DFT results

* Ir3Au (#166), -1% biaxial strain in the (0001) plane: DFT (r2SCAN) V/N 14.8 Å3/atom
* Cs2NbOCl5 (I4mm): DFT (r2SCAN) V/N 30.5 Å3/atom
* WTe3Se8 (#166), at 1 GPa: rVV10 V/N 27.4 Å3/atom
* La6Sb3Se2S (#12): DFT-PBEsol V/N 30.2 Å3/atom
* In2AsAlSb4 (Pm): optB88-vdW V/N 34.0 Å3/atom
* Cu4Zr2Se5S (#8): DFT-PBEsol V/N 19.7 Å3/atom
* SrCaNI (#164), -1% biaxial strain in the (0001) plane: r2SCAN+SOC V/N 24.5 Å3/atom
* CaZnGa2Si (#44): DFT (r2SCAN) V/N 18.9 Å3/atom
* Zr6AuAg (Pm-3): DFT (LDA) V/N 19.8 Å3/atom
* NiW3B4 (#8): MACE-MPA-0 (machine-learned potential) V/N 9.9 Å3/atom
* AlB4N5 (#119), at 7.5 GPa: DFT-PBEsol V/N 6.5 Å3/atom
* CdZnSSe (#160): Stillinger-Weber (force field) V/N 23.8 Å3/atom
* SrCuSi (#194): DFT-PBEsol V/N 22.0 Å3/atom
* LiCaYF6 (P3): WC V/N 11.3 Å3/atom
* TaCoRh (C2/m): hybrid DFT (HSE06) V/N 13.6 Å3/atom
* Pb2Se3S (#42): HISS V/N 26.0 Å3/atom
* LiVCoAl (#216), +2.4% biaxial strain in the (001) plane: DFT (r2SCAN) V/N 12.1 Å3/atom
* Hf2SnS2Se4 (#156): rVV10 V/N 25.1 Å3/atom
* selenium (#12), at 2 GPa: HSE06+D3(BJ) V/N 24.3 Å3/atom; vs experiment: Se (P21/c) at ambient pressure: volume = 29.81 Å³/atom (299 K, diffraction)
* Cs4Mg2Cd2As3P (#42): DFT-PBEsol V/N 29.8 Å3/atom
* YScIn2N4 (P4mm), +1% biaxial strain in the (001) plane: DFT (r2SCAN) V/N 13.0 Å3/atom
* Ti3RhAl3Sn2 (#189): PET-OMat-S (machine-learned potential) V/N 18.0 Å3/atom
* Zn3MoO6 (R3): PET-MAD-S 1.6 (machine-learned potential) V/N 10.8 Å3/atom
* Sr2SBr2 (C2/m): r2SCAN+D3(BJ) V/N 32.5 Å3/atom